HSE06 run on Ba4N2FBr (space group R-3m), Ge substituting for N, 1 in 8 finished: calculated widest gap near the Fermi level = 0.483 eV, calculated gap between filled and empty levels = 0.223 eV, net spin moment of the cell = 1 μB, largest spin moment on one atom = 0.319 μB
rMS-RPBEl run on HfTaSi2C4 (space group P3m1), (11-20) surface, 6.5 Å film (remark: doubtful: it includes the strain energy of another functional's geometry) finished: surface energy = 1.61 J/m²
r²SCAN run on Al3NP2 (space group Imm2, No. 44), Zn_Al (next to 2 N), on 1 of 27 sublattice sites finished: lattice constant a = 3.566 Å, lattice constant b = 10.92 Å, lattice constant c = 5.093 Å, mean distance from the doped site to its 2 nearest neighbours = 2.247 Å, change in volume per atom = 0.104 %
LDA run on Hf5Co4Pd (101) surface (space group P4/mmm, No. 123), thickness t = 9.2 Å finished: work function = 4.37 eV
rVV10 run on Hf2SnS6 (space group P-31m, No. 162), freestanding sheet, 2 ML finished: calculated smallest direct gap = 0.967 eV
HSE06 run on MgY3Sc3Se8 (space group R-3m, No. 166), neutral Sc_Se (5-fold site), 30-atom supercell, referenced to the pure elements (remark: doubtful: it includes the strain energy of another functional's geometry) finished: defect formation energy = 4.14 eV
r²SCAN run on TiIrGe (space group Pnma, No. 62), neutral Ti_Ge, 24-atom supercell, referenced to the pure elements finished: defect formation energy = 0.95 eV
r²SCAN run on Ge2PtSe2Te2, freestanding sheet finished: electron affinity = 4.72 eV
HSE06+D3(BJ) run on Ti3Se2 (space group I4/mmm, No. 139), freestanding sheet, thickness 1 layer (remark: doubtful) finished: work function = 4.25 eV
PBEsol run on TiNbCAs (space group P-6m2) finished: bulk modulus = 205 GPa
PBEsol run on CoGa4Al (space group I4/mcm, No. 140), neutral Va_Co, 24 atoms/cell finished: density of states within about 0.4 eV of the Fermi level = 0.367 states/eV per atom
PBEsol run on Ag3SbTe4 (space group C2/m), Bi substituting for Te (next to 4 Ag and 2 Sb), 1 in 12 finished: density of states within about 0.4 eV of the Fermi level = 0.429 states/eV per atom
PBEsol run on CsAuTeSe2 (space group C2/c), (001) surface, 14.5 Å film finished: calculated smallest direct gap = 1.227 eV
PBEsol run on BaAuO2 (space group P63/mmc, No. 194) finished: density of states within about 0.4 eV of the Fermi level = 1.074 states/eV per atom
r²SCAN run on Cs3IrF6 (space group C2/m), (010) surface, 12.8 Å film finished: calculated band gap = 2.79 eV
MACE-MPA-0 (machine-learned potential) run on MgBeZn2Te4 (11-20) surface (space group P3m1, No. 156), thickness t = 10.6 Å finished: surface energy = 0.15 J/m²
r²SCAN+D3(BJ) run on ordered SnS0.75Se1.25 (space group P3m1, No. 156), As_Se (site 2 of 5), on 1 of 15 sublattice sites (remark: doubtful) finished: substitution energy = 1.82 eV
PET-OMat-S (machine-learned potential) run on Fe2AlB2 (space group P4/mbm, No. 127) finished: volume = 8.8 Å³ per atom [experimental value: Fe2AlB2 (Cmmm): volume = 9.28 Å³/atom (diffraction)]
r²SCAN run on ordered Ca4As2.5P0.5 (space group I-4, No. 82), Si_As (site 1 of 2), on 1 of 10 sublattice sites finished: substitution energy = 2.31 eV
r²SCAN run on B2 VRu (space group Pm-3m, No. 221), Mn_V, on 1 of 16 sublattice sites finished: lattice constant a = 2.996 Å, mean distance from the doped site to its 8 nearest neighbours = 2.637 Å
r²SCAN run on CoPTe (space group P21/c), (010) surface, 5.8 Å film finished: surface energy = 1.02 J/m²
PBEsol run on ordered Zn0.5Mg0.25Cd0.25S0.75Se0.25 (space group Pm, No. 6) finished: mean distance from Cd to its 4 nearest neighbours = 2.536 Å, mean distance from Mg to its 4 nearest neighbours = 2.463 Å
PBEsol+DMFT run on Mg6LaCu2 (space group P4/mmm), Mn substituting for Cu, 25% Mn finished: largest lasting moment of a d shell in the paramagnet = 3.512 μB, largest instantaneous moment of a d shell = 3.629 μB
HSE06 run on Co2AlSi2 (space group P-3m1), Fe substituting for Co, 1 in 18 (remark: doubtful: it includes the strain energy of another functional's geometry) finished: substitution energy = 1.43 eV